| compound | symmetry | theory | mean atomic volume [A^3/atom] | lab value |
|---|---|---|---|---|
| MnP-type RuP | - | r2SCAN | 13.5 | - |
| A15 W3Si | Pm-3n, cubic | r2SCAN | 14.8 | - |
| Fe2(SO4)3 | P21/c | r²SCAN+U | 12.3 | volume = 12.11 Å³/atom (diffraction) |
| Mg2Mn3O8 | C2/m, monoclinic | r²SCAN+U | 10.1 | - |
| Li4Cr5Ti3O16 | P2/m | r²SCAN+U | 10.2 | - |
| HfV2O6 | Pbcn, orthorhombic | HSE06 | 10.2 | - |
| Sr2Y2O5 | Pbam | r2SCAN | 16.7 | - |
| Hf5Si4 | P41212, tetragonal | r2SCAN | 17.7 | - |
| ZnHPO4·H2O | P1, triclinic | r²SCAN+rVV10 | 10.7 | - |
| V5Te8 | C2/m, monoclinic | r2SCAN | 25.4 | - |
| PrFeCo4 | P-6m2, hexagonal | r2SCAN | 14.7 | - |
| Mg2Sn2As3P | C2 | HSE06 | 26.9 | - |
| Mg2In7 | C2/m, monoclinic | r2SCAN | 24.5 | - |
| SrSe3 | Aea2 | r²SCAN+rVV10 | 28.3 | - |
| chalcopyrite CuAlS2 | - | LDA | 17.6 | volume = 18.57 Å³/atom (diffraction) |
| La3Sn7 | Cmmm, orthorhombic | r2SCAN | 28.9 | volume = 28.15 Å³/atom (293 K, diffraction) |
| BaTh3As4 | R-3m, rhombohedral | r²SCAN+rVV10 | 29.1 | - |
| ScZr2In | I4/mmm, tetragonal | r²SCAN+rVV10 | 22.3 | - |
| Pr3GaSe2 | Immm | r2SCAN | 28.1 | - |
| YHfSn | I4/mmm | r2SCAN | 25.9 | - |
| Hg4Te3S | P-43m | HSE06 | 32.9 | - |
| KNaSe | Pnma, orthorhombic | vdW-DF-cx | 28.1 | volume = 28.00 Å³/atom (diffraction) |
| SrTi5O11 | P21/c | r²SCANh | 11.6 | - |
| CaLa2C | P-3m1 | PBEsol | 30.0 | - |